Compound & Space group & System & Method & Volume [Å³ per atom] & observed \\
\hline
GaInSeTe & #46 & +0.75% biaxial strain in the (001) plane & MACE-MPA-0 (machine-learned potential) & 30 & - \\
cubic BaTiO3 & Pm-3m & -1% uniaxial strain along [001] & PET-MAD-S 1.6+D3(BJ) (machine-learned potential) & 13 & unstrained BaTiO3 (Pm-3m): volume 12.86 Å³/atom (diffraction) \\
ordered Mg0.5Zn0.5Cl2 & #115 & -1% uniaxial strain along [110] & PET-MAD-S 1.6+D3(BJ) (machine-learned potential) & 25 & - \\
B1 zirconium mononitride & - & - & LDA & 12 & volume 11.99 Å³/atom (diffraction) \\
carbon & #148 & - & SevenNet-l3i5 (machine-learned potential) & 6 & C (Fd-3m): volume 5.67 Å³/atom (diffraction) \\
HfMo2N3 & #194 & +1% biaxial strain in the (11-20) plane & PET-OMat-S (machine-learned potential) & 11 & - \\
antimony & #229 & - & LDA & 26 & Sb (R-3m): volume 30.14 Å³/atom (diffraction) \\
C6Mo3TaW2 & #156 & - & GGA-PBEsol & 10 & - \\
HfO6RuSn2 & #123 & at 8 GPa & GGA-PBEsol & 12 & - \\
HgSeTe2Zn2 & #119 & - & LDA & 27 & - \\
GeScSb3Te7 & P3m1 & - & rev-vdW-DF2 & 31 & - \\
Na9Ga4 & Cmcm & at 2 GPa & MACE-MPA-0 (machine-learned potential) & 24 & - \\
AuSbTe2 & #160 & - & GGA-PBE & 37 & - \\
NbS3SeW & #156 & +1% biaxial strain in the (0001) plane & PBE+D3(BJ) & 19 & - \\
CoFePd & #156 & - & EAM (force field) & 13 & - \\
HgSr & #221 & - & GGA-PBE & 32 & volume 30.93 Å³/atom (diffraction) \\